Computed values

According to HSE06 hybrid DFT, In₂Si₂S₃O₃ (space group P1) (-1% [001] uniaxial strain) has an atomic volume of 17 Å^3/atom.
At the DFT (PBEsol) level, B₂NP (space group Pmc2₁) (ε_biax = +3.6% in the (001) plane) shows an atomic volume of 9 Å^3/atom.
At the GAM level, MgCaSe2 (space group R3m) shows an E_form of -1.1 eV/atom.
At the DFT (PBEsol) level, Zn₇P (space group Fm3̄m) shows a compression modulus of 94 GPa.
According to r2SCAN meta-GGA, rocksalt CaO has a lattice parameter a of 4.795 Å, a mass density of 3.379 g/cm³, a mean nearest-neighbour distance of 2.397 Å, a d_min(Ca–first shell) of 2.397 Å and a longest Ca bond length in the first coordination shell of 2.397 Å. In the lab, it shows a = 4.81 Å (powder, X-ray diffraction) and a density of 3.34 g/cm³ (cubic, 298 K).
According to EAM (force field), TiWCu (space group P4/nmm) (remark: without LO-TO splitting) has a highest-frequency Γ mode without LO–TO splitting of 261 cm^-1.
According to r2SCAN meta-GGA, Ti₄PtPd (space group P4/mmm) has an E_form of -0.6 eV/atom.
At the r2SCAN+rVV10 level, Bi2P2Te4IBr3 (space group Cm) (remark: doubtful: it includes the strain energy of another functional's geometry) shows a formation energy referenced to the Pm phases of BiPTe₂I₂ and BiPTe₂Br₂ of 2.687 meV atom⁻¹.
At the HSE06 hybrid DFT level, CoCu₈ (space group I4/mmm) shows an E_form of 0.0 eV/atom.
At the r2SCAN meta-GGA level, HfSi3C4 (space group P-4m2) shows a computed bandgap energy of 0.9 eV.
According to SevenNet-0 (machine-learned potential), TiNi₂Al (space group P6₃/mmc) has a wavenumber of the lowest-lying optical phonon at the Brillouin zone centre (negative if imaginary) of 60.48 cm^-1.
According to CHGNet 0.3.0 (machine-learned potential), ilmenite-type LiNbO₃ (ε_biax = +2% in the (112̄0) plane) (remark: without LO-TO splitting) has a highest-frequency Γ mode without LO–TO splitting of 704 cm^-1. Experiment gives unstrained LiNbO3 (R-3) a highest zone-centre phonon of 738 cm⁻¹ (powder, Raman scattering).
At the r2SCAN+D3(BJ) level, Au6TaNbS8 (space group P-4m2) (remark: doubtful) shows a direction-averaged optical dielectric constant of 6.866 and a direction-averaged n(0) of 2.620.
At the r2SCAN meta-GGA level, Ti₂TaNi (space group P4/mmm) (using the Ti₂MoNi cell parameters) shows a mean nearest-neighbour distance of 2.638 Å and a mean distance between the tantalum site and the 14 closest atoms of 2.876 Å.
According to HISS, LaYSe₄ (space group C2/m) has a m_e* of 0.42 mₑ.
According to HSE03, GeSb₄STe₆ (space group P3̄m1) has a computed lowest direct bandgap of 0.416 eV.